First-principles data

Compound	Space group	Method	Result	experimental value
V4O3F9	C2, no. 5	HSE06	largest sphere-integrated V moment magnitude 1.12 μB; largest sphere-integrated O moment magnitude 0.27 μB	-
Pt2NiSn	P4/mmm, no. 123	HSE06	largest sphere-integrated Ni moment magnitude 0.91 μB	-
La3TiSe6	Cmc2_1, no. 36	HSE06	largest sphere-integrated Ti moment magnitude 0.81 μB	-
Cd2NiF6	P42/mnm	HSE06	largest sphere-integrated Ni moment magnitude 1.77 μB	-
Sr3Ca4Bi4	Immm, no. 71	HSE06	largest sphere-integrated Sr moment magnitude 0.10 μB	-
BaMg2MnH8	P4_2/mmc, no. 131	HSE06	largest sphere-integrated Mn moment magnitude 0.78 μB	-
monoclinic double perovskite Sr2CrSbO6	C2/m, no. 12	HSE06	largest sphere-integrated Cr moment magnitude 2.46 μB	Sr2CrSbO6 (P-1): ordered moment = 2.368 μB (for Cr, 2 K, neutron powder diffraction)
Sr5(O2)(PO4)3	P6_3/m, no. 176	HSE06	largest sphere-integrated O moment magnitude 0.33 μB	-